Computed values

Na2CaMnP2O8 (space group P-3m1) was studied in DFT (PBEsol), where its atomic volume equals 11.6 Å^3/atom.

Within PET-OMat-S (machine-learned potential), CoRuNi4Zn2C2 (space group I4/mmm) is found to have an atomic volume of 11.0 Å^3/atom.

Sr2Bi2S7 (space group Imma) (pressure: 4 GPa) was studied in PET-OMat-S (machine-learned potential), where its atomic volume equals 25.1 Å^3/atom.

WCoCu (space group I4mm) was studied in AM05, where its atomic volume equals 12.3 Å^3/atom.

Within r2SCAN meta-GGA, KBiHf2O6 (space group R3) is found to have an atomic volume of 13.9 Å^3/atom.

As measured, unstrained CH3N3O2S (P-1) has a volume of 11.45 Å³/atom (120 K, diffraction). Within r2SCAN+rVV10, CH3N3O2S (space group P-1) (uniaxial [001] strain of +3%) is found to have an atomic volume of 11.0 Å^3/atom.

C4H6 (space group C2/m) (biaxially strained by -2.25% in the (001) plane) was studied in r2SCAN+D3(BJ) (remark: doubtful), where its atomic volume equals 8.5 Å^3/atom.

Within PET-OMAD-S (machine-learned potential), Hf2MoGa2 (space group P4/mbm) is found to have an atomic volume of 17.3 Å^3/atom.

Within LAK, RuIrCo (space group P3m1) (remark: doubtful) is found to have an atomic volume of 13.6 Å^3/atom.

Within HSE06 hybrid DFT, AgAlZrSe4 (space group I-4) is found to have an atomic volume of 28.7 Å^3/atom.

CdN3 (space group P2_1/c) was studied in r2SCAN+D3(BJ), where its atomic volume equals 14.7 Å^3/atom.

Within BEEF-vdW, Lu2PN2 (space group I4/mmm) is found to have an atomic volume of 16.2 Å^3/atom.

Mg7P3 (space group P63mc) was studied in HSE06 hybrid DFT, where its atomic volume equals 19.7 Å^3/atom.

Y2CuGe6 (space group Amm2) (-2% uniaxial strain along [010]) was studied in PET-OMat-S (machine-learned potential), where its atomic volume equals 19.6 Å^3/atom.

RbKOsO2F4 (space group Cm) (pressure: 8 GPa) was studied in SevenNet-l3i5 (machine-learned potential), where its atomic volume equals 13.6 Å^3/atom.

LuSc5Se4O4 (space group P-1) was studied in r2SCAN meta-GGA, where its atomic volume equals 17.1 Å^3/atom.

Within r2SCAN meta-GGA, V2CrRh5 (space group Amm2) (Amm2 ordered phase, 100% dissimilar pairs) (remark: not the ground state) is found to have an atomic volume of 13.4 Å^3/atom.

Experimentally, unstrained KLiCrO4 (Pna21) has a volume of 15.01 Å³/atom (diffraction). Within PET-MAD-S 1.6 (machine-learned potential), KLiCrO4 (space group I-4) (biaxially strained by +2% in the (001) plane) is found to have an atomic volume of 17.4 Å^3/atom.

ordered Sn0.25Ge0.5Si0.25C (space group I-4) was studied in r2SCAN meta-GGA, where its atomic volume equals 12.4 Å^3/atom.

Within PET-OMat-S (machine-learned potential), Co4CuSe8 (space group F-43m) (uniaxial [001] strain of +2.4%) is found to have an atomic volume of 19.1 Å^3/atom.

Within DFT (PBEsol), Au6CdPb (space group Pmm2) is found to have an atomic volume of 18.6 Å^3/atom.

Experiment gives unstrained BiNbO4 (P-1) a volume of 13.55 Å³/atom (diffraction). Within HSE06 hybrid DFT, BiNbO4 (space group C2/c) (biaxially strained by -0.75% in the (010) plane) is found to have an atomic volume of 13.0 Å^3/atom.

Sc2ZrPd (space group P4/mmm) (+1% biaxial strain in the (001) plane) was studied in PET-OMAD-S (machine-learned potential), where its atomic volume equals 20.1 Å^3/atom.

Ni3Pt5Si4 (space group I-42m) (I-42m ordered phase, 58% dissimilar pairs) was studied in DFT-LDA, where its atomic volume equals 13.9 Å^3/atom.

Within r2SCAN meta-GGA, ordered In0.5Ga0.5Bi (space group R3m) is found to have an atomic volume of 35.3 Å^3/atom.

LiTlTiF6 (space group P312) (biaxially strained by +3% in the (0001) plane) was studied in SevenNet-0 (machine-learned potential), where its atomic volume equals 17.4 Å^3/atom.

Within r2SCAN meta-GGA, RbNaGeF6 (space group P312) is found to have an atomic volume of 17.1 Å^3/atom.

Ti4GeN2 (space group Cmcm) (-1.5% uniaxial strain along [100]) was studied in PET-OMat-S (machine-learned potential), where its atomic volume equals 12.4 Å^3/atom.

NOCl (space group Pnma) (pressure: 1 GPa) was studied in HSE06+D3, where its atomic volume equals 17.7 Å^3/atom.

Within DFT (PBEsol), PtCu3Al3 (space group R3m) is found to have an atomic volume of 13.7 Å^3/atom.

AuAg6 (space group R-3m) (pressure: 10 GPa) was studied in OFR2, where its atomic volume equals 15.8 Å^3/atom.

Ba2SnO2S2 (space group P21/m) was studied in LAK, where its atomic volume equals 24.5 Å^3/atom.